{"formula": "Tl2HfSe3", "sg": "C2/m", "xc": "r2SCAN+rVV10", "remark": "without LO-TO splitting", "highest zone-center phonon frequency [cm-1]": 195}
{"formula": "anhydrous beryllium sulfate", "sg": "No. 218", "xc": "r2SCAN+rVV10", "remark": "without LO-TO splitting", "highest zone-center phonon frequency [cm-1]": 1264}
{"formula": "CsBe2(BO3)F2", "sg": "R32", "xc": "r2SCAN+rVV10", "remark": "without LO-TO splitting", "highest zone-center phonon frequency [cm-1]": 1299}
{"formula": "Pb3Te2I2", "sg": "C2/m", "xc": "r2SCAN+rVV10", "remark": "without LO-TO splitting", "highest zone-center phonon frequency [cm-1]": 116}
{"formula": "Cs2SrP2O7", "sg": "C2/c", "xc": "DFT (r2SCAN)", "remark": "without LO-TO splitting", "highest zone-center phonon frequency [cm-1]": 1120}
{"formula": "molybdenum(IV) telluride", "sg": "No. 160", "xc": "HSE06+D3", "remark": "without LO-TO splitting", "highest zone-center phonon frequency [cm-1]": 309, "measured": "MoTe2 (P63/mmc): highest zone-centre phonon 290 cm⁻¹ (micro-Raman)"}
{"formula": "silicon(IV) oxide", "sg": "No. 31", "xc": "r2SCAN+rVV10", "remark": "without LO-TO splitting", "highest zone-center phonon frequency [cm-1]": 1226, "measured": "SiO2 (rutile (stishovite), P42/mnm): highest zone-centre phonon 967 cm⁻¹ (Raman scattering)"}
{"formula": "AgAuS", "sg": "No. 70", "xc": "DFT (r2SCAN)", "remark": "without LO-TO splitting", "highest zone-center phonon frequency [cm-1]": 348}
{"formula": "Li₂O₆TiW", "sg": "No. 146", "xc": "DFT (r2SCAN)", "remark": "without LO-TO splitting", "highest zone-center phonon frequency [cm-1]": 921}
{"formula": "KVBr6", "sg": "C2/c", "xc": "r2SCAN+rVV10", "remark": "without LO-TO splitting", "highest zone-center phonon frequency [cm-1]": 277}
{"formula": "divanadium pentoxide", "sg": "No. 63", "xc": "DFT (r2SCAN)", "remark": "without LO-TO splitting", "highest zone-center phonon frequency [cm-1]": 1019, "measured": "V2O5 (layered V2O5 (PDF 41-1426), Pmmn): highest zone-centre phonon 996 cm⁻¹ (powder, operando Raman spectroscopy)"}
{"formula": "Mo₂O₆·H₂O", "sg": "No. 4", "xc": "r2SCAN+rVV10", "remark": "without LO-TO splitting", "highest zone-center phonon frequency [cm-1]": 3633}
{"formula": "Al₂ILiSe₃", "sg": "No. 8", "xc": "r2SCAN+rVV10", "remark": "without LO-TO splitting", "highest zone-center phonon frequency [cm-1]": 403}
{"formula": "LiNaSb₂Te₄", "sg": "No. 166", "xc": "DFT (r2SCAN)", "remark": "without LO-TO splitting", "highest zone-center phonon frequency [cm-1]": 237}
{"formula": "KHgSnF6", "sg": "P-1", "xc": "DFT (r2SCAN)", "remark": "without LO-TO splitting", "highest zone-center phonon frequency [cm-1]": 593}
{"formula": "BrClO₄Sr", "sg": "No. 8", "xc": "DFT (r2SCAN)", "remark": "without LO-TO splitting", "highest zone-center phonon frequency [cm-1]": 814}
{"formula": "S₆Sn₂Zr", "sg": "No. 164", "xc": "DFT (r2SCAN)", "remark": "without LO-TO splitting", "highest zone-center phonon frequency [cm-1]": 357}
{"formula": "S₆Ti₂Zr", "sg": "No. 162", "xc": "r2SCAN+rVV10", "remark": "without LO-TO splitting", "highest zone-center phonon frequency [cm-1]": 360}
{"formula": "scheelite-type LiMo₂O₈Tb", "sg": "No. 82", "xc": "DFT (r2SCAN)", "remark": "without LO-TO splitting", "highest zone-center phonon frequency [cm-1]": 897}
{"formula": "O₂RbTl", "sg": "No. 166", "xc": "hybrid DFT (HSE06)", "remark": "without LO-TO splitting", "highest zone-center phonon frequency [cm-1]": 440}
{"formula": "zincospiroffite (O₈Te₃Zn₂)", "xc": "hybrid DFT (HSE06)", "remark": "without LO-TO splitting", "highest zone-center phonon frequency [cm-1]": 777}
{"formula": "aluminum orthotantalate", "sg": "No. 13", "xc": "DFT (r2SCAN)", "remark": "without LO-TO splitting", "highest zone-center phonon frequency [cm-1]": 862}
{"formula": "IIrS", "sg": "No. 216", "xc": "DFT (r2SCAN)", "remark": "without LO-TO splitting", "highest zone-center phonon frequency [cm-1]": 378}
{"formula": "BaF₂I₂Ra", "sg": "No. 99", "xc": "DFT (r2SCAN)", "remark": "without LO-TO splitting", "highest zone-center phonon frequency [cm-1]": 241}